Computed values

DFT (r2SCAN) run on Ga5Zn in #65 finished: mean atomic volume = 17 A^3/atom
DFT-PBEsol run on Fe2V3W in #123 finished: mean atomic volume = 13 A^3/atom
SevenNet-0 (machine-learned potential) run on C3OTi4 in #166 finished: mean atomic volume = 10 A^3/atom
hybrid DFT (HSE06) run on C8NbSi2Ti4W in #6 finished: mean atomic volume = 12 A^3/atom
MACE-MPA-0 (machine-learned potential) run on Sc3PTe2 in C2/c finished: mean atomic volume = 23 A^3/atom
DFT-PBEsol run on LiAg2InCl6 in R3 finished: mean atomic volume = 22 A^3/atom
MACE-MPA-0 (machine-learned potential) run on AgAu3Pd4V4 in #5, (001) in-plane biaxial strain of +0.5% finished: mean atomic volume = 16 A^3/atom
HISS run on IrLiO6Si2 in #146 finished: mean atomic volume = 8 A^3/atom
TPSS run on hcp aluminum in #194 finished: mean atomic volume = 16 A^3/atom [measured: Al (Fm-3m): volume = 16.60 Å³/atom (diffraction)]
r2SCAN+D4 run on CS14 in #166, at a pressure of 3 GPa finished: mean atomic volume = 22 A^3/atom [measured: CS14 (R-3m) at ambient pressure: volume = 25.30 Å³/atom (diffraction)]
DFT (r2SCAN) run on CoNi2Ta in #38, (001) in-plane biaxial strain of -1.5% finished: mean atomic volume = 12 A^3/atom
MACE-MPA-0 (machine-learned potential) run on Cu5Hg in Cmmm finished: mean atomic volume = 14 A^3/atom